First-principles data

Task: estimate the HSE06@PBE result for the (112̄0) surface of YAlO₃ (space group R3̄c, No. 167) (film 8.0 angstroms in thickness).
Answer: calculated smallest direct gap 5.511 eV

Q: What does HSE06 hybrid DFT give for the (112̄0) surface of InBNP (space group R3m, No. 160) (film 6.8 angstroms in thickness)?
A: The calculated smallest direct gap is 1.270 eV.

Task: estimate the HSE06 hybrid DFT result for ZrTiSeS₅ (space group Pm, No. 6).
Answer: calculated smallest direct gap 1.534 eV

Task: estimate the HSE06@PBE result for a (100)-oriented film of Mg₃H₂Cl₄ (~7 Å thick, indexed on the ordered crystal's axes).
Answer: calculated smallest direct gap 5.682 eV

Q: What does HSE06+D3(BJ) give for Rb₂SnO₂ (space group P2₁2₁2₁, No. 19)?
A: The calculated smallest direct gap is 3.016 eV.

Q: What does PBE0@PBE give for GaS (space group R3̄m, No. 166)?
A: The calculated smallest direct gap is 2.907 eV.
As measured, GaS (3-layer polytype, R-3m) has a band gap of 2.55 eV (film, room-temperature photoluminescence).

Q: What does DFT (PBEsol) give for the (1 0 1) surface of tetragonal TlInSe₂ (film 7.8 angstroms in thickness)?
A: The calculated smallest direct gap is 1.545 eV.
In the lab, bulk TlInSe2 (TlSe type, I4/mcm) shows a smallest direct gap of 1.36 eV (single crystal, forbidden direct transition fit, optical absorption).

Q: What does HSE06@PBE give for CsKTl₂O₂ (space group P1̄, No. 2)?
A: The calculated smallest direct gap is 2.196 eV.

Task: estimate the vdW-DF-cx result for a 2D slab of 1T-SnSe₂ (space group P3̄m1, No. 164) (1L).
Answer: calculated smallest direct gap 1.073 eV
In experiments on bulk SnSe2 (CdI2 type, P-3m1), the smallest direct gap is 1.97 eV (single crystal, 77 K, allowed direct transitions, optical absorption edge).

Task: estimate the HSE06@PBE result for zinc-blende SnC (space group F-43m).
Answer: calculated smallest direct gap 1.539 eV

Q: What does PBE+rVV10L give for a 2D slab of alpha-GaTe (1L)?
A: The calculated smallest direct gap is 1.389 eV.
Experimentally, GaTe (C2/m) has a band gap of 1.67 eV (nanostructure, 4 layers, room-temperature photoluminescence peak).

Task: estimate the HSE06@PBE result for the (0 1 0) surface of YInB₂N₄ (space group Cm, No. 8) (film 7.2 angstroms in thickness).
Answer: calculated smallest direct gap 2.216 eV

Q: What does HSE06@PBE give for the (10-10) surface of BaCl2 (space group P-62m) (20.8 Å film)?
A: The calculated smallest direct gap is 5.932 eV.

Task: estimate the HSE06@PBE result for the (112̄0) surface of CaFCl (space group P6₃/mmc, No. 194) (film 9.8 angstroms in thickness).
Answer: calculated smallest direct gap 6.386 eV

Q: What does vdW-DF2 give for the (1 0 0) surface of beta-Ga₂O₃ (film 17.9 angstroms in thickness)?
A: The calculated smallest direct gap is 2.166 eV.
Measurements on bulk Ga2O3 (β, C2/m) find a smallest direct gap of 4.9 eV (ARPES).

Task: estimate the HSE03 result for RbAsF₆ (space group R3̄, No. 148).
Answer: calculated smallest direct gap 7.040 eV

Q: What does HSE06@PBE give for beta-Y₂Si₂O₇ (space group C2/m, No. 12)?
A: The calculated smallest direct gap is 6.572 eV.

Task: estimate the HSE06@PBE result for InAl₂Sb₃ (space group P3m1, No. 156).
Answer: calculated smallest direct gap 1.075 eV

Task: estimate the DFT-LDA result for the (1 1 0) surface of rock-salt PbSe (space group Fm3̄m, No. 225) (film 17.6 angstroms in thickness).
Answer: calculated smallest direct gap 0.734 eV
Experiment gives bulk PbSe (rocksalt, Fm-3m) a smallest direct gap of 0.29 eV (300 K).

Task: estimate the HSE06@PBE result for the (1 1 0) surface of zinc-blende InP (space group F4̄3m, No. 216) (film 12.5 angstroms in thickness).
Answer: calculated smallest direct gap 1.752 eV
As measured, bulk InP (sphalerite, F-43m) has a band gap of 1.35 eV (at Γ).

Q: What does HSE06@PBE give for a (110)-oriented film of CdTe (thickness ≈ 14 Å)?
A: The calculated smallest direct gap is 1.960 eV.

Task: estimate the DFT (PBEsol) result for the (11-20) surface of Cd2AsBr (space group P3m1) (4.2 Å film).
Answer: calculated smallest direct gap 1.486 eV

Task: estimate the DFT-LDA result for TaReS₄ (space group Pm, No. 6).
Answer: calculated smallest direct gap 1.370 eV

Q: What does DFT (PBEsol) give for the (0 0 1) surface of AlN (space group Fm3̄m, No. 225) (film 16.2 angstroms in thickness)?
A: The calculated smallest direct gap is 3.415 eV.
In experiments on AlN (F-43m), the smallest direct gap is 5.93 eV (film, spectroscopic ellipsometry).

Q: What does r2SCAN meta-GGA give for Mg3Zn3SSe5 (space group Cm)?
A: The calculated smallest direct gap is 2.175 eV.

Q: What does r2SCAN+D3(BJ)-ATM give for a 2D slab of 3R-WS₂ (layer count 2)?
A: The calculated smallest direct gap is 1.910 eV.
Measurements on bulk WS2 (3R, R3m) find a smallest direct gap of 2.06 eV (77 K, A exciton transition energy, exciton binding not added).

Task: estimate the HSE06@PBE result for a 2D slab of 3R-MoSSe (space group R3m, No. 160) (layer count 2).
Answer: calculated smallest direct gap 1.591 eV

Task: estimate the PBE0@PBE result for the (112̄0) surface of WZ AlAs (film 10.0 angstroms in thickness).
Answer: calculated smallest direct gap 3.057 eV
Measurements on bulk AlAs (phase not stated) find a smallest direct gap of 3.05 eV (4 K).

Q: What does B3LYP give for the (1 0 0) surface of Sr₂ZrTiO₆ (space group I4/m, No. 87) (film 8.4 angstroms in thickness)?
A: The calculated smallest direct gap is 4.808 eV.

Q: What does PBE0@PBE give for orthorhombic GeS (space group Pnma)?
A: The calculated smallest direct gap is 2.415 eV.
Measurements on GeS (Pnma) find a smallest direct gap of 1.7 eV (single crystal, 20 K, photoreflectance).

Q: What does DFT (PBE) give for the (1 0 0) surface of ordered Hf₀.₅Ti₀.₅O₂ (space group I4̄m2, No. 119) (film 5.8 angstroms in thickness)?
A: The calculated smallest direct gap is 2.845 eV.

Q: What does r2SCAN meta-GGA give for ordered In₀.₄Al₀.₆P (space group Imm2, No. 44)?
A: The calculated smallest direct gap is 1.581 eV.